DFT results

formula, space group, case, theory, remark, result, experiment
Co4MnNb, F-43m, 1 + 1 superlattice, OFR2, -, density of states N(E) averaged over approximately EF ± 0.4 eV 1.069 states/eV per atom; spin polarization P close to the Fermi level -50.79 %; maximum spin magnetic moment on a single atom 3.485 μ_B, -
CoFeRu4Sc6, P4/mmm, 1 + 1 superlattice, MACE-MPA-0 (machine-learned potential), -, cell volume per atom 16 Å³ per atom, -
Ca4Co3Ir3Pb2, R-3m, 2 + 2 superlattice, DFT-PBEsol, -, heat of formation -0.1 eV/atom, -
NiRhW, Amm2, 1 + 1 superlattice, SevenNet-0 (machine-learned potential), -, heat of formation -0.2 eV/atom, -
NbTa2W3, R-3m, -, DFT-PBEsol, -, density of states N(E) averaged over approximately EF ± 0.4 eV 0.690 states/eV per atom; shear modulus (VRH average) 92.52 GPa; VRH-averaged elastic modulus E 247.2 GPa; elastic constant C11 395.4 GPa; elastic constant C12 201.2 GPa; elastic constant C13 175.5 GPa, -
AgInSTe, R3m, -, DFT-r2SCAN, -, density of states N(E) averaged over approximately EF ± 0.4 eV 0.301 states/eV per atom, -
Fe2Co4AlGa, P4/mmm, 1 + 1 superlattice, DFT-HSE06, -, net spin moment 1.3 μ_B/atom, -
CoSnPb, P4/mbm, 1 + 1 superlattice, DFT-PBEsol, -, cell volume per atom 19 Å³ per atom, -
PtMg3, Pm-3m, -, DFT-PBEsol, doubtful: two programs disagree under PBEsol, refractive index n (λ = 193 nm) 0.774, -
La2AgAuIn6, P4mm, 2 + 2 superlattice, DFT-r2SCAN, -, cell volume per atom 26 Å³ per atom, -
TaTlZn2, P4/mmm, -, DFT-PBEsol, -, cell volume per atom 17 Å³ per atom, -
Cr2Se4Ti, C2/m, -, DFT-PBEsol, -, density of states N(E) averaged over approximately EF ± 0.4 eV 0.573 states/eV per atom; spin polarization P close to the Fermi level 28.45 %; maximum spin magnetic moment on a single atom 2.892 μ_B, -
LiMgIr4Sn4, Pmm2, 1 + 1 superlattice, MACE-MPA-0 (machine-learned potential), -, bulk elastic modulus 119 GPa, -
YGe3, Cmcm, -, AM05, doubtful: it includes the strain energy of another functional's geometry, heat of formation -0.5 eV/atom, -
Pb2SSe, P4/nmm, 2 + 2 superlattice, HISS, -, cell volume per atom 28 Å³ per atom, -
MnNiSeS, P-4m2, 4 + 4 superlattice, r²SCAN+rVV10, -, cell volume per atom 17 Å³ per atom, -
Ir5Ta, Cmmm, -, vdW-DF, -, density of states N(E) averaged over approximately EF ± 0.4 eV 0.669 states/eV per atom, -
CCd2SiTi4, P2/m, 1 + 1 superlattice, TASK, -, density of states N(E) averaged over approximately EF ± 0.4 eV 0.515 states/eV per atom, -
γ-MoC, P-6m2, -, MS-PBEl, -, density of states N(E) averaged over approximately EF ± 0.4 eV 0.221 states/eV per atom, -
Ca2CuGeNi3Si, P3m1, 1 + 1 superlattice, DFT-HSE06, -, density of states N(E) averaged over approximately EF ± 0.4 eV 0.381 states/eV per atom, -
GePdPt, P4/nmm, -, DFT-PBEsol, -, heat of formation -0.5 eV/atom, -
Ca2LuGeN, P4/mmm, -, LAK, doubtful: it includes the strain energy of another functional's geometry, heat of formation -1.0 eV/atom, -
Cd4MgHgSe4Te2, Pmm2, 1 + 1 superlattice, EV93, -, hole effective mass mh* harmonically averaged over directions 0.354 m0, -
AgKPRb, Ama2, -, DFT-r2SCAN, -, cell volume per atom 30 Å³ per atom, -
α-diplatinum silicide, -, -, DFT-r2SCAN, -, cell volume per atom 15 Å³ per atom, volume 15.49 Å³/atom (diffraction)
FeK2O6Ru, R-3m, 2 + 2 superlattice, DFT-PBEsol, -, cell volume per atom 11 Å³ per atom, -
SnGeSe4, P2221, 2 + 2 superlattice, MACE-MPA-0+D3(BJ) (machine-learned potential), -, bulk elastic modulus 24 GPa, -
GaIr4PbSn2, P-6m2, 1 + 1 superlattice, DFT-HSE06, -, calculated band gap 0.0 eV, -
AlGaNi2Sn, P2/c, 2 + 2 superlattice, PET-OMat-S (machine-learned potential), -, shear modulus (VRH average) 53.83 GPa; VRH-averaged elastic modulus E 139.3 GPa; Poisson's ratio from the Hill-averaged bulk and shear moduli 0.294; aggregate compressional wave velocity VP 5.072 km/s; transverse wave speed cT in a polycrystalline solid 2.740 km/s; Debye temperature derived from elastic moduli 365.8 K, -
Ag2AlO4Sc, P2/m, 1 + 1 superlattice, AK13, doubtful, hole effective mass mh* harmonically averaged over directions 0.973 m0, -
AlCu2Nb, P4/mmm, -, HLE17, -, density of states N(E) averaged over approximately EF ± 0.4 eV 0.552 states/eV per atom, -
BrCeSe, P4/nmm, -, DFT-PBEsol, -, calculated band gap 0.0 eV, -